First-principles data

We ran PET-OMAD-S (machine-learned potential) on Mo2WAl9 [Fmmm] and found that its volume is 14.9 Å³/atom.

When half-Heusler RhSbZr is calculated with LDA, the volume is 20.0 Å³/atom.

When S6Sn2Zr [R-3] is calculated with r2SCAN+D3(BJ), the volume is 23.2 Å³/atom.

When HgP2Rb4 [R-3m] is calculated with HSE06, the volume is 40.6 Å³/atom.

We ran SevenNet-0 (machine-learned potential) on As2BaHfO8 [C2/m] (at 16 GPa) and found that its volume is 12.8 Å³/atom.

We ran HSE12s on GeSi8C [R3m] (+0.5% biaxial strain in the (10-10) plane) and found that its volume is 18.4 Å³/atom.

When CaAl2SnO6 [R3] is calculated with MACE-MPA-0 (machine-learned potential), the volume is 10.7 Å³/atom.

We ran PBEsol on PbZn4Se5 [Imm2] and found that its volume is 24.8 Å³/atom.

We ran r2SCAN+D3(BJ) on Ag2LaMgZn2 [P-3m1] and found that its volume is 20.4 Å³/atom.

When Ag2Cs3P2Rb [Pm] is calculated with r2SCAN, the volume is 34.2 Å³/atom.

We ran HSE06 on MgZn7Ge4 [P-43m] and found that its volume is 18.6 Å³/atom.

Experimentally, AuSn2 (Pbca) has a volume of 23.88 Å³/atom (diffraction). When AuSn2 [R-3m] is calculated with SOGGA, the volume is 24.4 Å³/atom.

When Au2Ga2S3Se [P3m1] (at 3 GPa) is calculated with optB88-vdW, the volume is 23.1 Å³/atom.

We ran r2SCAN on V3Hg [Pm-3n] (remark: doubtful) and found that its volume is 15.1 Å³/atom.

When SiTa5 [R-3m] is calculated with PBEsol, the volume is 17.3 Å³/atom.

When NW2 [P6_3/mmc] (biaxially strained by +4.5% in the (10-10) plane) is calculated with r2SCAN, the volume is 12.7 Å³/atom.

In the lab, Cu3SbSe4 (I-42m) shows a volume of 22.59 Å³/atom (diffraction). When famatinite-type Cu3SbSe4 is calculated with PET-OMAD-S (machine-learned potential), the volume is 22.1 Å³/atom.

We ran LDA on PbS2Zn [Pmn2_1] (at 1 GPa) and found that its volume is 22.8 Å³/atom.

When BCoLaN [P4/nmm] is calculated with PBEsol, the volume is 12.4 Å³/atom.

We ran PBEsol on CaP3Rh4 [P4/mmm] and found that its volume is 14.7 Å³/atom.

We ran MACE-MPA-0+D3(BJ) (machine-learned potential) on AgGa2LiSe4 [I-4] and found that its volume is 23.7 Å³/atom.

When B2Co2La [I4/mmm] (at 3 GPa) is calculated with r2SCAN+SOC, the volume is 12.9 Å³/atom.

When AuCoTe2 [P63/mmc] is calculated with HSE06, the volume is 24.6 Å³/atom.

We ran r2SCAN+D3(BJ) on GaSbSe2Te [Cm] and found that its volume is 26.8 Å³/atom.